Within r²SCAN, Cr3Te4 (C2/m) is found to have a ρ of 6.30 g/cc, an energy above the convex hull of competing phases of -14 meV per atom, a cohesion energy of 3.25 eV/atom and a density of states at the Fermi level of 0.32 per eV per atom.
Within PBEsol, YTaNb26V26C54 (P-3m1, #164) is found to have a magnetization M of 0.00 Bohr magnetons per atom.
Within r²SCAN+rVV10, Zn4B6O13 (I-43m) is found to have an average volume per atom of 9.0 A^3/atom. Experiment gives it a volume of 9.08 Å³/atom (300 K, diffraction).
Within r²SCAN+D4, V2O5 (C2/m, #12) is found to have a ρ of 3.42 g/cc. As measured, V2O5 (shcherbinaite, Pmmn) has a density of 3.36 g/cm³ (synthetic).
Gd2Mo3O12 (Ia-3d, #230) was studied in r²SCAN (remark: the magnetic order is undecided), where its magnetization M equals 0.00 Bohr magnetons per atom.
wurtzite GaP (P63mc, #186) was studied in HSE06, where its calculated smallest valence-to-conduction band separation at the same k-point equals 2.17 eV. Measurements on GaP (wurtzite, P63mc) find a band gap of 2.13 eV (nanostructure, 4 K).
Within HSE06, PdAl2F8 (C2/m, #12) is found to have a calculated Eg of 3.88 eV.
Within r²SCAN, K2Sc6Se6S3 (P-31m) (face: (0 0 1)) is found to have a (001) surface energy (lowest-energy termination) of 0.30 J/m2.
The (331) surface of Ni2ZnSi (Fm-3m) (no spin) was studied in r²SCAN, where its work function Φ equals 4.62 eV.
Zr(TeO3)2 (P21/c, #14) was studied in r²SCAN, where its modulus of rigidity (G) equals 24 GPa and its Young modulus equals 58 GPa.
Y2NiSi (Amm2, #38) was studied in r²SCAN, where its formation energy per atom equals -0.66 eV/atom.
Within r²SCAN, Cu27Pb2Sn24Bi4 (C2/m, #12) is found to have a formation energy per atom of 0.04 eV/atom.